Calculated properties

Q: What does DFT (r2SCAN) give for the hafnium vanadium iridium silicide Hf$_{9}$VIr$_{3}$Si (P6$_{3}$/mmc, No. 194)?
A: The E$_{f}$ is -0.58 eV per atom.

Task: estimate the DFT (r2SCAN) result for Mn$_{2}$OCl$_{2}$ (F222, No. 22).
Answer: net magnetic moment μ 0.00 Bohr magnetons per atom

Task: estimate the hybrid DFT (HSE06) result for CuTeSeBr (P2$_{1}$/c, No. 14).
Answer: theoretical smallest valence-to-conduction band separation at the same k-point 1.46 eV and bandgap calculated with spin–orbit coupling (SOC) 1.19 eV

Q: What does r²SCANh give for the lithium copper magnesium sulfide LiCuMgS$_{2}$ (P-3m1, No. 164)?
A: The theoretical smallest valence-to-conduction band separation at the same k-point is 2.76 eV, the density is 3.40 g/cm^3 and the signed distance to the hull of all other phases (positive above) is 27 meV atom⁻¹.

Q: What does DFT (r2SCAN) give for ReBeB (Pnma)?
A: The density is 12.55 g/cm^3, the signed distance to the hull of all other phases (positive above) is 80 meV atom⁻¹, the atomisation energy per atom is 6.20 eV per atom and the D(E$_{F}$) is 0.09 per eV per atom.

Q: What does DFT (r2SCAN) give for the rubidium mercury sulfide Rb$_{2}$Hg$_{5}$S$_{6}$ (F222, No. 22)?
A: The E$_{f}$ is -0.52 eV per atom.

Task: estimate the hybrid DFT (HSE06) result for the lithium platinum fluoride LiPtF$_{6}$ (R-3, No. 148).
Answer: electronic band gap at the HSE06 level 1.27 eV

Task: estimate the r²SCAN+U result for KFePO$_{4}$ (P-1, No. 2).
Answer: maximum local moment m$_{max}$ 3.48 Bohr magnetons, saturation magnetisation μ_0M_s 0.00 T and E(lowest non-FM order) − E(FM) -7 meV per magnetic atom

Q: What does r²SCAN+rVV10 give for vacancy-ordered double perovskite Cs2PdBr6 (Fm-3m)?
A: The reaction energy for loss of bromine as a solid is 0.53 eV per atom and the relative mass loss Δm/m$_{0}$ for the first Br removal step is 18.8 %.

Task: estimate the DFT (r2SCAN) result for La5IrPb3 (P63/mcm) (remark: the crystal is unstable).
Answer: energy cost of separating out lanthanum as the elemental solid 0.73 eV per La atom

Task: estimate the r²SCAN+U result for Fe$_{5}$(OH)$_{3}$F$_{7}$ (P1, No. 1) (remark: the magnetic order is undecided).
Answer: net magnetic moment μ 0.67 Bohr magnetons per atom

Q: What does r²SCAN+rVV10 give for scandium(III) chloride (R-3, No. 148) (no spin)?
A: The V/N is 25.6 Å^3/atom.
As measured, ScCl3 (R-3) has a volume of 26.11 Å³/atom (293 K, diffraction).

Task: estimate the hybrid DFT (HSE06) result for cadmium silicon arsenide (Pna2$_{1}$, No. 33).
Answer: theoretical smallest valence-to-conduction band separation at the same k-point 1.64 eV
Measurements on CdSiAs2 (chalcopyrite, I-42d) find a band gap of 1.55 eV (at Γ).

Q: What does DD-r²SCANH with spin-orbit coupling give for the potassium zinc arsenide K$_{4}$ZnAs$_{2}$ (R-3m, No. 166)?
A: The theoretical band-gap energy is 2.04 eV.

Task: estimate the DFT (PBE) result for La$_{2}$NBr$_{3}$ (Ibam, No. 72).
Answer: theoretical band-gap energy 2.89 eV

Q: What does r²SCANh give for RbLi3TiS4 (#23)?
A: The theoretical smallest valence-to-conduction band separation at the same k-point is 3.40 eV, the density is 2.32 g/cm^3 and the signed distance to the hull of all other phases (positive above) is 103 meV atom⁻¹.

Task: estimate the DFT (r2SCAN) result for Tl2ReBr6 (Fm-3m).
Answer: theoretical band-gap energy 1.57 eV

Q: What does DFT (r2SCAN) give for MnFeCo (Pnma)?
A: The E$_{f}$ is -0.04 eV per atom.

Q: What does DFT (r2SCAN) give for the lead copper oxide Pb$_{4}$CuO$_{5}$ (P422, No. 89)?
A: The net magnetic moment μ is 0.00 Bohr magnetons per atom.

Task: estimate the DFT (r2SCAN) result for the Mg-Ni-Ga-Bi compound MgNi$_{2}$Ga$_{2}$Bi (P-3m1, No. 164).
Answer: density 7.45 g/cm^3, signed distance to the hull of all other phases (positive above) 85 meV atom⁻¹, atomisation energy per atom 3.43 eV per atom and D(E$_{F}$) 0.37 per eV per atom

Task: estimate the DFT (r2SCAN) result for the Sc-Cd-In compound ScCdIn$_{2}$ (P4/mmm, No. 123).
Answer: V/N 21.9 Å^3/atom

Task: estimate the DFT (r2SCAN) result for the tantalum iron boride Ta$_{2}$FeB$_{2}$ (P4/mbm, No. 127).
Answer: modulus of rigidity 183 GPa and Young's modulus E 448 GPa

Task: estimate the DFT (r2SCAN) result for the (103) surface of NbNiIr (Imm2) (no spin).
Answer: γ$_{surf}$ 2.54 J/m2

Q: What does hybrid DFT (HSE06) give for the cesium thallium scandium fluoride Cs$_{2}$TlScF$_{6}$ (Fm-3m, No. 225)?
A: The theoretical band-gap energy is 6.29 eV.

Q: What does r²SCAN+U give for CoMnO2 (Fd-3m)?
A: The theoretical smallest valence-to-conduction band separation at the same k-point is 2.30 eV.

Task: estimate the hybrid DFT (HSE06) result for HfMoO$_{4}$(TeO$_{3}$) (P2$_{1}$/m, No. 11).
Answer: theoretical band-gap energy 4.99 eV

Q: What does DFT (r2SCAN) give for calcium cyanamide (P3$_{1}$21, No. 152)?
A: The net magnetic moment μ is 0.00 Bohr magnetons per atom.

Task: estimate the DFT (r2SCAN) result for ZnNi$_{2}$TeO$_{6}$ (R3, No. 146).
Answer: bulk modulus K 180 GPa

Q: What does DFT (r2SCAN) give for the zirconium manganese nitride Zr$_{4}$MnN$_{2}$ (I4/mmm, No. 139)?
A: The net magnetic moment μ is 0.00 Bohr magnetons per atom.

Task: estimate the DFT (PBE) result for Li$_{4}$BrCl$_{3}$ (R-3, No. 148).
Answer: net magnetic moment μ 0.00 Bohr magnetons per atom

Task: estimate the DFT (r2SCAN) result for the thulium gold germanide TmAu$_{2}$Ge$_{2}$ (I4/mmm, No. 139) (remark: 4f levels left out).
Answer: theoretical band-gap energy 0.00 eV

Task: estimate the DFT (r2SCAN) result for Ag3VO4 (I-42m).
Answer: net magnetic moment μ 0.00 Bohr magnetons per atom